At the HSE level, ordered In₀.₃₇₅Ga₀.₆₂₅As (space group R3m) (R3m ordering, 38% unlike pairs) shows a computed minimum direct energy gap of 0.616 eV.
At the MACE-MPA-0 (machine-learned potential) level, ZrLa₂MgO₆ (space group R3̄) shows a softest optical mode frequency at q = 0 (negative if unstable) of -40.78 cm^-1.
According to GGA-PBEsol, Al₃Co₂Nb₃ (space group P6̄2m) has a K_0 of 169 GPa.
According to DD-r2SCANH, CdSiN₂ (space group I4̄2d) has a computed bandgap energy of 3.47 eV.
At the SCAN level, LiSeAsS (space group Cm) shows a computed minimum direct energy gap of 0.779 eV.
According to r²SCAN, PtNiMo₂ (space group Pmm2) (under 2 GPa pressure) has a computed bandgap energy of 0.00 eV.
At the GGA-PBEsol level, Ni₉Co₂Fe (space group P4/mmm) (under 4 GPa pressure) shows a transverse sound velocity v_t of the polycrystalline aggregate of 3.544 km s⁻¹ and an elastic Debye temperature θ_D of 541.8 K.
At the PBEsol+DMFT level, SnPd2SeS2 (space group C2/m) shows a largest persistent d-electron local moment in the paramagnet of 0.148 μB, a max. d-shell μ_inst of 0.915 μB and a quasi-particle mass in units of the bare band mass of 1.084.
According to HSE06+BSE, CClN (space group Pmmn) has a binding energy of the first direct exciton of 3.667 eV, an energy of the lowest optically active exciton of 4.588 eV and a refractive index at 589 nm including excitonic effects of 1.677.
According to optB88-vdW, Cd₂MgTe₃ (space group C2) (+4.5% [100]/[010] shear strain) has a computed minimum direct energy gap of 0.828 eV.
At the r2SCAN+D3(BJ) level, PtZrVS₆ (space group P3m1) (keeping the HfZrPtS₆ lattice) shows a net spin moment of 0.11 μB/atom.
At the r²SCAN level, Zn₂RuTi₃ (space group P4/mmm) shows a volume per atom of 15.0 Å³ per atom.
According to GGA-PBEsol, InAg₂Gd₂ (space group P4/mbm) has a net spin moment of 2.91 μB/atom.
At the HSE06+D3 level, C₂₃H₂₅NO₄ (space group P1̄) shows a volume per atom of 9.3 Å³ per atom. When it is measured, the volume is 9.66 Å³/atom (173 K, diffraction).
According to GGA-PBEsol, Pt₅AgNi (space group R3m) has a computed bandgap energy of 0.00 eV.
At the GGA-PBEsol level, FeP₂S₄ (space group C2/m) shows a softest optical mode frequency at q = 0 (negative if unstable) of 52.10 cm^-1.